DFT results

orthorhombic vanadium pentoxide (space group Pnma)
functional: r2SCAN meta-GGA
V/N: 12 A^3/atom
expt.: V2O5 (Pmmn): volume 12.65 Å³/atom (diffraction)

RbSrRu4As4 (space group P4/mmm)
functional: r2SCAN meta-GGA
V/N: 21 A^3/atom

rhombohedral SrHf(BO₃)₂ (space group R-3)
functional: r2SCAN+rVV10
V/N: 12 A^3/atom

hexagonal Ir₂Ge₃ (space group P6₃/mmc)
functional: r2SCAN meta-GGA
V/N: 17 A^3/atom

tetragonal ThNiRhAl₂ (space group P4/nmm)
functional: DFT-LDA
V/N: 17 A^3/atom

rock-salt zirconium carbide
functional: DFT-LDA
V/N: 12 A^3/atom
expt.: volume 12.98 Å³/atom (298 K, diffraction)

orthorhombic ScHf₂ZrN₅ (space group Cmcm)
functional: r2SCAN meta-GGA
V/N: 12 A^3/atom

TiTc2Si (space group Fm-3m)
functional: r2SCAN meta-GGA
V/N: 14 A^3/atom

tetragonal ordered Sn₀.₁Ge₀.₉ (space group I-4m2)
functional: r2SCAN+rVV10
V/N: 24 A^3/atom

Rb7Sc15S18 (space group R-3)
functional: DFT (PBEsol)
V/N: 28 A^3/atom

LaGaTe2 (space group P21/m)
functional: r2SCANh
V/N: 30 A^3/atom

orthorhombic Y₂SiO₄S (space group Pbcm)
functional: r2SCAN meta-GGA
V/N: 14 A^3/atom